DFT results

Task: estimate the r2SCAN meta-GGA result for CsB2F7 in C2.
Answer: net spin moment 0.00 μ_B/atom

Q: What does HSE06+D3 give for LuBrF2 in Pmmn?
A: The net spin moment is 0.00 μ_B/atom.

Task: estimate the r2SCAN meta-GGA result for PtCuGa in Imm2.
Answer: cell volume per atom 13.7 Å^3/atom

Q: What does r2SCAN meta-GGA give for Rb2CaMgH6 in Fm-3m?
A: The net spin moment is 0.00 μ_B/atom.

Q: What does HSE06 hybrid DFT give for Ag6V2O7 in P1?
A: The theoretical band gap is 1.22 eV.

Q: What does r2SCAN+rVV10 give for nickel sulphide (NiS) in Fm-3m?
A: The enthalpy of formation is -0.47 eV/atom.
In experiments on NiS (millerite, R3m), the formation enthalpy is -82 kJ/mol (298.15 K).

Q: What does HSE06 hybrid DFT give for SrBiO2Cl in Cmmm?
A: The theoretical band gap is 3.90 eV.
In experiments on SrBiO2Cl (Cmcm), the band gap is 3.5 eV (powder).

Task: estimate the r2SCAN+rVV10 result for LiSrLuTe3 in Cmcm.
Answer: shear modulus μ 16 GPa and E 41 GPa